{"compound": "rhombohedral ordered Cd0.6Hg0.4S0.8Se0.2", "space_group": "R3m, #160", "method": "PET-OMat-S (machine-learned potential)", "enthalpy of formation [eV per atom]": -0.43}
{"compound": "In6P3As2Sb", "space_group": "P3m1", "method": "PET-OMAD-S (machine-learned potential)", "enthalpy of formation [eV per atom]": -0.15}
{"compound": "trigonal Mn3CdTe4", "space_group": "P-3m1, #164", "method": "PBE", "remark": "not the ground state", "enthalpy of formation [eV per atom]": -0.08}
{"compound": "rhombohedral MgAl2O4 (magnesium aluminium oxide)", "space_group": "R3m, #160", "method": "PBE+D3(BJ)", "remark": "doubtful: it includes the strain energy of another functional's geometry", "enthalpy of formation [eV per atom]": -2.97, "measured": "MgAl2O4 (Fd-3m): formation enthalpy = -2299 kJ/mol (298 K, NIST-JANAF thermochemical tables)"}